Calculated properties

SrAg2CrF8 (space group P2/m, no. 10) by r2SCAN+U => Cr–F nearest-neighbor distance 1.91 Å, Ag–F nearest-neighbor distance 2.25 Å, Sr–F nearest-neighbor distance 2.43 Å
Sr5InAl8 (space group R-3m, no. 166) by DFT (r2SCAN) (remark: metallic, and in good metals electrons carry most of the heat) => K/G 1.41, longitudinal wave speed cL 4.98 km s⁻¹, transverse sound velocity 3.01 km s⁻¹, average speed of sound 3.33 km s⁻¹, ΘD 336 K, lower limit of lattice thermal conductivity 0.70 W/m·K
Ta3Mn2Fe (space group P4/mmm, no. 123) by DFT (r2SCAN) => principal EFG component Vzz at the Mn site -0.22 ×10²¹ V/m², quadrupole asymmetry parameter for manganese 0.00, Mn quadrupolar coupling magnitude 1.79 MHz, highest NQR transition frequency for Mn 0.536 MHz, principal EFG component Vzz at the Fe site -0.37 ×10²¹ V/m², quadrupole asymmetry parameter for iron 0.00
Cr2MnGa (space group Imm2, no. 44) by DFT (r2SCAN) => Fermi-level DOS projected onto Cr 3d orbitals (per eV per Cr atom) 0.54, Fermi-level DOS projected onto Mn 3d orbitals (per eV per Mn atom) 0.33, Fermi-level DOS projected onto Ga 4s orbitals (per eV per Ga atom) 0.050, Fermi-level DOS projected onto Ga 4p orbitals (per eV per Ga atom) 0.24
BeAs2 (space group P21/c) by hybrid DFT (HSE06) => computed direct gap Eg^dir 1.48 eV, computed band gap including spin-orbit coupling 1.40 eV
Nb2Pt9Ga (space group P4/mmm, no. 123) by DFT (r2SCAN) => mean Nb Bader volume 11.6 Å³, mean Pt Bader volume 16.8 Å³, mean Ga Bader volume 11.1 Å³
TlCuSe2 (space group I-42d, no. 122) by DFT (r2SCAN) => shear modulus G 20.0 GPa, Young's modulus E 53.4 GPa, lateral contraction ratio ν 0.34, mass density 6.88 g/cm^3, bulk modulus 54.5 GPa, universal anisotropy index (5G_V/GR + KV/KR − 6) 1.2 [observed: density = 7.11 g/cm³ (chalcopyrite, L.T.)]
filled skutterudite NdFe4P12 by DFT (r2SCAN) => average volume per atom 14 Å³ per atom [observed: volume = 14.00 Å³/atom (diffraction)]